crystal; symmetry; system; functional; remark; result; measured
bridgmanite (MgSiO3); Pnma; -0.75% uniaxial strain along [100]; HSE06@PBE; -; computed smallest direct gap 7.967 eV; unstrained MgSiO3 (enstatite, Pbca): band gap = 8.8 eV (300 K, normal-incidence specular reflectance)
trigonal Mo4SSe7; P3m1; +1.6% (0001) biaxial strain; PBE+D3(BJ); -; volume 19.9 Å³/atom; -
rhombohedral CsSbF6; R-3; -; LDA; -; volume 16.0 Å³/atom; volume = 18.62 Å³/atom (diffraction)
orthorhombic CuO; Cmce; -; r²SCAN; doubtful: it includes the strain energy of another functional's geometry; formation energy -0.60 eV/atom; CuO (monoclinic, C2/c): formation enthalpy = -155 kJ/mol (298 K)
rhombohedral AgHF2; R-3m; -; SevenNet-l3i5 (machine-learned potential); -; formation energy -1.33 eV/atom; -
cubic SnSi7; P-43m; -0.5% (001) biaxial strain; GFN1-xTB (tight binding); without LO-TO splitting; highest zone-center phonon 444 cm-1; -
Ge6SeTe5; Cm; -; HSE06@PBE; -; computed smallest direct gap 1.012 eV; -
tetragonal Ba2YCu3O8; P4/mmm; (001) biaxial strain, ε_∥ = -3%, ε_⊥ = 0; r²SCAN; doubtful; density of states within about 0.4 eV of the Fermi level 0.375 states/eV per atom; -
rhombohedral Pt4GeSi3; R3m; -; GGA-PBEsol; -; "density 12.96 g/cm³; mean distance to the nearest neighbour 2.492 Å; lattice constant a 6.957 Å; lattice constant c 8.593 Å; mean distance from the Pt site to its 13 nearest neighbours 2.938 Å"; -
hexagonal ZnS; P6_3mc; -0.8% (0001) biaxial strain; GGA-PBEsol; -; volume 19.0 Å³/atom; unstrained ZnS (16-layer polytype, P63mc): volume = 19.78 Å³/atom (diffraction)
cubic SnSe; Pm-3m; -; r²SCAN; -; computed band gap 0.00 eV; SnSe (orthorhombic alpha-SnSe, Pnma): band gap = 0.96 eV (single crystal, 300 K)
PtS2; -; two-dimensional crystal, in the unit cell of PtSe2; PET-OMAD-S (machine-learned potential); -; lowest optical phonon at the zone centre (negative if imaginary) 293.2 cm⁻¹; -